| Crystal | Symmetry | System | expt. | Theory | Average volume per atom [Å^3/atom] |
|---|---|---|---|---|---|
| FeIr7 | Fm-3m, #225 | - | - | r2SCAN | 14.0 |
| Y2CBi | P6_3/mmc, #194 | - | - | r2SCAN | 22.8 |
| PtCdIn | P4/nmm, #129 | - | - | r2SCAN | 21.9 |
| Ir4CuB2 | Immm, #71 | - | - | r2SCAN | 11.9 |
| Li8BaCd | R3m | - | - | r²SCAN+rVV10 | 25.4 |
| CaCu | P6_3/mmc, #194 | spin polarization neglected | - | r2SCAN | 26.6 |
| silver diphosphide | P2_1/c, #14 | - | volume = 18.76 Å³/atom (diffraction) | r2SCAN | 19.7 |
| NaCa3Cu2O6 | Cm, #8 | - | - | r²SCAN+rVV10 | 12.1 |
| CuRhO2 | P6_3/mmc, #194 | - | CuRhO2 (R-3m): volume = 11.71 Å³/atom (diffraction) | r2SCAN | 11.8 |
| Pt2Al3Si | Pn-3m, #224 | - | - | r²SCAN+rVV10 | 16.6 |
| La4Pt3 | R-3c | no spin | - | r2SCAN | 27.9 |
| SrRuSi | P4/nmm, #129 | - | - | LDA | 21.6 |
| ScNi2P2 | I4/mmm, #139 | - | - | r2SCAN | 12.9 |
| Li5Zn4Ta7O24 | R3, #146 | - | - | r2SCAN | 10.7 |
| CaMoO3 | Imma, #74 | - | CaMoO3 (Pnma): volume = 11.84 Å³/atom (diffraction) | r2SCAN | 11.9 |
| gallium(I) chloride | Cmcm, #63 | - | - | r2SCAN | 24.8 |
| KHf3Bi5 | P6/mmm | - | - | r²SCAN+rVV10 | 31.8 |
| RbAlCl4 | Fddd, #70 | - | - | r²SCAN+rVV10 | 31.8 |
| Ta3VN6 | Cmm2, #35 | - | - | r2SCAN | 9.9 |
| C15 titanium diberyllide | - | - | - | r2SCAN | 11.1 |
| KPt2As2 | C2/m | - | - | r²SCAN+rVV10 | 22.6 |
| TlC2O2 | C2/m, #12 | - | - | r2SCAN | 16.8 |
| Sc2NiGa | Fm-3m, #225 | - | - | r2SCAN | 17.2 |
| CsRb2H2(BH4) | P3m1, #156 | - | - | r²SCAN+rVV10 | 19.8 |
| KLaTiO4 | P4/nmm, #129 | - | volume = 14.20 Å³/atom (298 K, diffraction) | HSE06 | 14.2 |
| Hg2As3I | C2/c | - | - | r²SCAN+rVV10 | 26.7 |
| LiSn | P4/mmm, #123 | - | LiSn (P2/m): volume = 20.53 Å³/atom (diffraction) | r2SCAN | 20.7 |
| Cs4Na3NbAs4 | P-42m | - | - | r2SCAN | 33.7 |
| CaCuGeH | P-6m2, #187 | - | - | PBE | 15.0 |
| CsNa2LuF6 | P2_1, #4 | - | - | r2SCAN | 17.1 |
| Re2AlSi2 | I4/mmm | - | - | PBE | 13.6 |
| lithium metatitanate | C2/c, #15 | - | - | r²SCAN+U | 8.6 |